Calculated properties

Within r2SCAN+D3(BJ), 3R-gallium(II) selenide (+2.4% uniaxial deformation along [1-100]) is found to have a calculated minimum direct band gap of 1.179 eV. Experiment gives unstrained GaSe (R3m) a band gap of 2.01 eV (295 K, photoluminescence peak).
Within r2SCAN+D3(BJ), C2H3AuClN [P21/m] is found to have a minimum optical phonon frequency ω_min at the Γ point (imaginary modes negative) of 25.15 cm-1.
MgHf2B6 [P6/mmm] was studied in PET-MAD-S 1.6 (machine-learned potential), where its E_form equals -0.8 eV/atom.
Within PBEsol+DMFT, Lu3RuGa2Zn3 [P-62m] is found to have a long-time d-shell moment in the paramagnet (maximum over sites) of 0.115 μ_B, a largest unscreened (instantaneous) d-shell local moment of 1.395 μ_B and a ratio of the quasiparticle effective mass to the band mass of 1.044.
Within MS-B86bl, ZnV2O4 [I41/amd] (remark: doubtful: it includes the strain energy of another functional's geometry) is found to have an E_form of -2.0 eV/atom.
Within rVV10, BaBiTe2F [C2/m] is found to have a calculated VBM–CBM gap of 0.4 eV.
Within DFT-LDA, SrCu2O2 [I41/amd] (+0.75% uniaxial strain along [110]) is found to have a reciprocal of the direction-averaged inverse hole effective mass of 0.749 m0.
Within PET-OMat-S (machine-learned potential), Cr2TaNbC4 [R-3m] (20% unlike-species pairs, R-3m ordering) is found to have a V/N of 10 Å3/atom.
Within r2SCAN+D3(BJ), carbon tetrabromide [I-42m] (2 GPa) is found to have a reciprocal of the direction-averaged inverse hole effective mass of 1.116 m0.
Within MACE-MPA-0 (machine-learned potential), Rb2CuCl3 [I4/mmm] is found to have a V/N of 32 Å3/atom.
Within r²SCAN, AgCu2O4 [Imma] (under biaxial strain of -1.5% in the (010) plane) is found to have a R(589 nm) of 36.58 %, a n at 589 nm of 2.846, an imaginary refractive index (589 nm) of 1.777, a n at 193 nm of 1.689 and an imaginary refractive index (193 nm) of 1.037.
Eu4Sb2O [I4/mmm] (+2.4% (001) biaxial strain, out-of-plane dimension fixed) was studied in r²SCAN, where its net magnetic moment μ equals 4.0 Bohr magnetons per atom.